r²SCAN predicts that VCrP2 (P-6m2, no. 187) has a cell volume per atom of 13 A^3/atom. r²SCAN predicts that Lu3(BO3)(CO3)3 (R32, no. 155) has a cell volume per atom of 13 A^3/atom. Experimentally, Fe2O(PO4) (C2/c) has a volume of 11.10 Å³/atom (diffraction). r2SCAN+U gives Fe2O(PO4) (C2/c) a cell volume per atom of 11 A^3/atom. r2SCAN+rVV10 with independent particles and G0W0's gap, where absorption reaches 1 per μm predicts that Nb3TeBr7 (P3m1, no. 156) has a photon energy at which the absorption coefficient reaches 1 μm⁻¹ of 1.48 eV. r²SCAN gives LaPdH3 (Pm-3m, no. 221) a density of 7.29 g/cm³, a decomposition energy ΔEd (compound minus competing phases) of 67 meV/atom, a cohesive energy (E_coh) of 3.57 eV/atom and a density of states at the Fermi energy of 0.28 per eV per atom. r2SCAN, of the electrons alone, at long wavelengths gives Li5Nb5W3O24 (P1, no. 1) an optical index n of 2.254 and a Δn of 0.062. Experimentally, ZnSnP2 (I-42d) has a band gap of 1.62 eV. HSE06 predicts that ZnSnP2 (Pmc21) has a calculated band gap Eg of 1.4 eV. Experimentally, MgHg (Pm-3m) has a superconducting temperature of 1.4 K (B2, CsCl type). anisotropic Eliashberg theory in PBEsol predicts that B2 MgHg has a superconducting critical temperature Tc (anisotropic Migdal–Eliashberg) of 0.7 K. r2SCAN+rVV10 predicts that LiFeP (P4/nmm) (element: Fe) has a range of ⁵⁷Fe Mössbauer isomer shifts across sites of 0.00 mm/s and a QS of ⁵⁷Fe of 0.41 mm/s. PBEsol, at 300 K with vibrations predicts that Ho3ScAs4 (Pm-3m) has a vibrationally corrected PBEsol equilibrium volume at 300 K of 22.68 A^3/atom. r2SCAN+rVV10 with independent particles and HSE06's gap, where absorption reaches 1 per μm predicts that K3NaHfTe4 (Pnma, no. 62) has a photon energy at which the absorption coefficient reaches 1 μm⁻¹ of 3.07 eV. r²SCAN gives NaLiSiO3 (Cc, no. 9) a cell volume per atom of 11 A^3/atom. PBEsol, at 300 K with vibrations gives ScSiB (I41md, no. 109) a vibrationally corrected PBEsol equilibrium volume at 300 K of 12.73 A^3/atom. r2SCAN+rVV10 gives KBSe2 (Fddd, no. 70) a formation enthalpy of -0.7 eV/atom. r²SCAN gives Na2O2 (P63/mmc, no. 194) a high-frequency dielectric constant of 2.47, a minimum optical vibrational frequency of 107 cm-1, a wavenumber of the highest vibrational mode at the Brillouin zone center with TO–LO splitting of 782 cm-1 and a Pekar factor 1/ε∞ − 1/ε_0 of 0.243. r²SCAN predicts that PbIn2Te4 (I-4, no. 82) has a net magnetic moment μ of 0.0 μ_B/atom.